1. Rb2CdGeSe4 (I-4), +4.5% shear strain between [100] and [001]: r2SCAN calculated band gap E_g 1.95 eV
2. BiAgRb2F6 (Fm-3m, No. 225), on the lattice of Rb2AgYF6: PBEsol energy at which optical absorption first reaches 10 per micrometre 2.995 eV, reflectance at 589 nm 9.828 %, RI at 589 nm 1.913, 589 nm extinction coefficient 0.000, RI at 193 nm 1.765, 193 nm extinction coefficient 0.412
3. Al2SSe2 (I41md, No. 109), -2.4% uniaxial strain along [110]: HSE06 calculated band gap E_g 3.59 eV
4. C8H28F6N2O4V2 (P-1), at 2 GPa: rVV10 (remark: without LO-TO splitting) maximum zone-center phonon frequency (no LO-TO splitting) 3192 1/cm
5. Pb3GeS2SeTe (I4mm): PBEsol (remark: doubtful: the gap is so narrow that the bands may be inverted) electron effective mass 0.26 m_e
6. Hg2SeTe (Pmmn): r2SCAN average DOS within approximately ±0.2 eV of the Fermi level 0.520 states/eV per atom
7. HfS2 (P63/mmc): HSE06+D3(BJ) calculated band gap E_g 0.89 eV; vs experimental value: HfS2 (1T layered, P-3m1): band gap = 2.0 eV
8. MoV2O6 (P-31m, No. 162), +3.6% biaxial strain in the (0001) plane: CHGNet 0.3.0 (machine-learned potential) V/N 11.0 Å³/atom
9. Ti2Zr2C3N (R-3m, No. 166): HSE06 average DOS within approximately ±0.2 eV of the Fermi level 0.175 states/eV per atom
10. Y5SeP4 (R-3m, No. 166), on the lattice of Sc5SeP4: GAM calculated band gap E_g 0.00 eV
11. FeTi2N (R-3m, No. 166): N12 net magnetic moment μ 0.15 μ_B/atom
12. PuRu (Pm-3m), +2.4% uniaxial strain along [110]: PET-OMat-S (machine-learned potential) lowest zone-center optical phonon frequency (negative if imaginary) 112.3 1/cm
13. Ga2Co4TaMg (P4/mmm, No. 123): r2SCAN ΔE_f -0.22 eV atom⁻¹
14. WB (tungsten monoboride) (I41/amd, No. 141), on the lattice of MnB: PET-OMat-S (machine-learned potential) c44 418.1 GPa, Poisson's ratio (Hill) 0.299, polycrystalline longitudinal elastic wave velocity v_l 8.337 km s⁻¹, v_t (polycrystal) 4.466 km s⁻¹, θ_D from elastic constants 733.0 K
15. rock-salt cadmium oxide, +2.25% uniaxial strain along [001]: LDA V/N 12.7 Å³/atom; vs experimental value: unstrained CdO (Fm-3m): volume = 12.94 Å³/atom (diffraction)
16. Mo6C5 (C2/m): HSE06 ΔE_f 0.05 eV atom⁻¹